Computed values

cubic lithium bismuthide by DFT (PBEsol) → arithmetic mean of the Voigt and Reuss shear moduli 23.02 GPa, Young's modulus E in the Hill approximation 55.12 GPa, elastic constant C11 41.80 GPa, elastic constant C12 24.58 GPa, elastic constant C44 43.37 GPa
GaMnNi₂ (#225) by WC → D(E) averaged from about 0.2 eV below to about 0.2 eV above E_F 0.677 states/eV per atom, mean Fermi speed 4.137 10⁵ m/s, near-E_F spin polarization -31.02 %, largest local magnetic moment (spin contribution) 3.197 Bohr magnetons [measured: ordered moment = 3.84 μB (L2_1 austenite, for Mn, neutron diffraction)]
Cd2Zn6S7Se (P3m1) by PET-OMAD-S (machine-learned potential) → lowest optical phonon frequency at Γ (imaginary shown as negative) 25.29 1/cm
AgGdS₂ (#160), -3.6% equibiaxial strain in (0001) by DFT-LDA → largest local magnetic moment (spin contribution) 6.882 Bohr magnetons
VTaO₅ (#107) by PET-MAD-S 1.6 (machine-learned potential) → volume 17 A^3/atom [measured: VTaO5 (Pnma): volume = 16.19 Å³/atom (diffraction)]
Ni₃Si₅Sb (#156) by SevenNet-0 (machine-learned potential) (remark: without LO-TO splitting) → top zone-centre optical mode 371 1/cm
HgZn4S3Se2 (Cm), +2% biaxial strain in the (0001) plane, other dimensions held by DFT (PBEsol) → calculated E_g (direct) 0.168 eV
PtCrS₄ (#10), -0.75% strain applied along the [001] axis by rev-vdW-DF2 → net spin moment 0.4 μ_B/atom